formula  space group  system  method  remark  result  measured
PuCo2  Fd-3m  -  r2SCAN  doubtful: the cell is unstable against strain in DFT  longitudinal sound velocity v<sub>l</sub> (polycrystalline) 3.615 km s⁻¹; polycrystalline shear wave velocity 1.550 km s⁻¹; Debye temperature (elastic) 213.3 K  -
MnHfSb<sub>2</sub>  P-3m1, No. 164  -  PET-OMat-S (machine-learned potential)  -  ΔH<sub>f</sub> -0.2 eV/atom  -
NbCr<sub>3</sub>C<sub>4</sub>  Fmm2, No. 42  -  HSE06  -  calculated band gap 0.0 eV  -
Li  Fm-3m  -  LDA  -  mean density of states in a window of roughly ±0.2 eV centred on E<sub>F</sub> 0.488 states/eV per atom; mean Fermi speed 7.860 10⁵ m/s; VRH shear modulus G 7.12 GPa; VRH Young's modulus 18.61 GPa; total energy with respect to the body-centered cubic phase -4.76 meV/atom; Poisson's ratio (Voigt–Reuss–Hill average) 0.308  Li (Im-3m): Young's modulus = 12 GPa; Li (bcc, Im-3m): Poisson's ratio = 0.36 (298 K); Li (phase not stated): shear modulus = 4.24 GPa (83 K)
AuSbAs  P213  on the lattice of AuBiAs  PET-OMAD-S (machine-learned potential)  -  longitudinal sound velocity v<sub>l</sub> (polycrystalline) 3.325 km s⁻¹; polycrystalline shear wave velocity 1.643 km s⁻¹; Debye temperature (elastic) 191.7 K  -
NpCo<sub>2</sub>Si<sub>2</sub>  I4/mmm, No. 139  -  PBEsol  not the ground state  mean density of states in a window of roughly ±0.2 eV centred on E<sub>F</sub> 1.715 states/eV per atom; DOS spin polarization near E<sub>F</sub> 67.96 %; VRH shear modulus G 93.74 GPa; VRH Young's modulus 236.9 GPa; C11 246.2 GPa; C12 130.9 GPa  -
SrMg4Ge3  P4/mmm  -  PBEsol  -  bulk modulus K 51 GPa  -
Ca2Au5Al2  P4/mmm  -0.5% biaxial strain in the (100) plane  r2SCAN  -  c lattice constant 8.583 Å; density ρ 10.21 g/cm^3; average nearest-neighbor distance 2.709 Å; minimum distance from Au to its nearest neighbors 2.516 Å; maximum distance from Au to its first-shell neighbors 3.257 Å; ε<sub>⊥</sub> (normal to the (100) plane) 0.526 %  -
Si<sub>3</sub>TeO<sub>8</sub>  C2, No. 5  at the lattice parameters of TeSe<sub>3</sub>O<sub>8</sub>  HSE06  doubtful  harmonic mean of the directional hole effective masses 1.768 m0  -
ordered ZnTe<sub>0.4</sub>S<sub>0.2</sub>Se<sub>0.4</sub>  P1, No. 1  P1 configuration, 67% heteroatomic pairs  PBEsol  -  cell volume per atom 24 Å³ per atom  -
SrZnO<sub>2</sub>  R-3m, No. 166  -1% (10-10) biaxial strain  r2SCAN  -  cell volume per atom 19 Å³ per atom  unstrained SrZnO2 (Pnma): volume = 13.90 Å³/atom (diffraction)
Ga<sub>4</sub>AlN<sub>3</sub>As<sub>2</sub>  Cm, No. 8  -  r2SCAN  -  density ρ 5.524 g/cm^3; average nearest-neighbor distance 2.042 Å; unit-cell parameter a 11.49 Å; cell parameter along the b axis 3.496 Å; c lattice constant 8.662 Å; angle β between the conventional lattice vectors a and c 120.6 °  -
Zr<sub>2</sub>Nb<sub>4</sub>FeAs<sub>2</sub>  Amm2, No. 38  -  HSE06  -  calculated band gap 0.0 eV  -
CrAl  Fd-3m, No. 227  (110)-plane biaxial strain: +3%, cell clamped out of plane  GW (G0W0@HSE06)  -  calculated band gap 0.7 eV  -
LaScAl<sub>2</sub>O<sub>6</sub>  P4/mmm, No. 123  at a pressure of 9 GPa  HSE06  -  calculated E<sub>g</sub>^dir 4.168 eV  -
Ti<sub>6</sub>CoAg  I4/mmm, No. 139  -  PBEsol  -  mean density of states in a window of roughly ±0.2 eV centred on E<sub>F</sub> 1.093 states/eV per atom  -
SnZn<sub>6</sub>S<sub>7</sub>  R3m, No. 160  -  PBEsol  doubtful: the gap is so narrow that the bands may be inverted  harmonic mean of the directional hole effective masses 0.543 m0  -
TiAl2  Pmmn  -0.75% biaxial strain in the (001) plane  rSCAN  -  mean density of states in a window of roughly ±0.2 eV centred on E<sub>F</sub> 0.649 states/eV per atom  -
FeCuBi<sub>2</sub>O<sub>6</sub>  R3, No. 146  -  HSE06  not the ground state; doubtful: the result may have an error that comes from the set-up or the analysis  strong optical absorption onset E<sub>onset</sub> at 10 μm⁻¹ 0.947 eV; reflectance R at λ = 589 nm 47.59 %; index of refraction at 589 nm 2.296; k at 589 nm 2.581; index of refraction at 193 nm 2.273; k at 193 nm 1.754  -
NbS  P-6m2, No. 187  +1% (10-10) biaxial strain  HSE06  -  cell volume per atom 15 Å³ per atom  unstrained NbS (P-6m2): volume = 15.55 Å³/atom (diffraction)
MgIn<sub>2</sub>SiSe<sub>6</sub>  R-3, No. 148  -  SevenNet-l3i5 (machine-learned potential)  without LO-TO splitting  top zone-centre optical mode 246 cm-1  -
BaV2PbO6  P4/mmm  -  r2SCAN-L  -  mean density of states in a window of roughly ±0.2 eV centred on E<sub>F</sub> 0.356 states/eV per atom; DOS spin polarization near E<sub>F</sub> 87.41 %; maximum atom-resolved spin moment 1.021 μ_B  -
VReFe<sub>4</sub>  F-43m, No. 216  -  SevenNet-0 (machine-learned potential)  -  ΔH<sub>f</sub> -0.2 eV/atom  -
C8H5ClN4  P-1  -  HISS  -  calculated band gap 4.1 eV  -
LiZrNiIn  P-43m, No. 215  -  HISS+SOC  -  mean density of states in a window of roughly ±0.4 eV centred on E<sub>F</sub> 0.199 states/eV per atom  -
Pt<sub>3</sub>NiTe<sub>8</sub>  R-3m, No. 166  -  r2SCAN+D3(BJ)  -  density ρ 8.791 g/cm^3; average nearest-neighbor distance 2.627 Å; unit-cell parameter a 7.852 Å; c lattice constant 17.67 Å; avg. NN distance at the Te site (3 neighbors) 2.657 Å  -
CoAu<sub>2</sub>AgIn<sub>2</sub>  R3m, No. 160  -  r2SCAN+rVV10  -  calculated band gap 0.0 eV  -
AgAlSTe  C2, No. 5  chemically ordered, C2  r2SCAN  -  cell volume per atom 25 Å³ per atom  -
rhombohedral CsErSe₂  R3̄m, #166  -  MACE-MPA-0 (machine-learned potential)  -  lowest optical phonon frequency at Γ (imaginary shown as negative) 51.16 cm-1  -
C<sub>12</sub>H<sub>24</sub>N<sub>2</sub>S<sub>2</sub>  P-1, No. 2  at a pressure of 3 GPa  r2SCAN+D3(BJ)  -  conduction-band effective mass 3.02 m0  -
CrCuPd<sub>6</sub>  P4/mmm, No. 123  -  r2SCAN  not the ground state  mean density of states in a window of roughly ±0.2 eV centred on E<sub>F</sub> 1.272 states/eV per atom; DOS spin polarization near E<sub>F</sub> 28.58 %; maximum atom-resolved spin moment 3.262 μ_B  -
Ta2Nb9  C2/m  +3% uniaxial strain along [001]  r2SCAN  -  cell volume per atom 18 Å³ per atom  -